DFT results

## BaCa3Ge4O12 [Pm]
GGA-PBEsol results
volume: 10.9 Å3/atom

## Ir2MnMg [R-3m, #166]
CHGNet 0.3.0 (machine-learned potential) results
volume: 14.3 Å3/atom

## rock-salt CdTe [Fm-3m], -1.5% biaxial strain in the (110) plane
HSE results
volume: 27.6 Å3/atom
experiment: unstrained CdTe (F-43m): volume 34.01 Å³/atom (diffraction)

## YCa2SrTe4 [P2/m, #10]
GGA-PBEsol results
volume: 31.1 Å3/atom

## Sb2Se2Te [R-3m], +1% uniaxial strain along [0001]
r²SCAN+D4 results
volume: 29.2 Å3/atom
experiment: unstrained Sb2Se2Te (R3m): volume 28.79 Å³/atom (diffraction)

## HfLi2Rb2Te4 [C2/m, #12]
PET-OMat-S (machine-learned potential) results
volume: 32.0 Å3/atom

## ordered YTe0.5S0.5 [R3m, #160]
LDA results
volume: 23.2 Å3/atom

## B2S2O9 [C2, #5], (001) in-plane biaxial strain of +0.5%
SevenNet-0+D3(BJ) (machine-learned potential) results
volume: 11.0 Å3/atom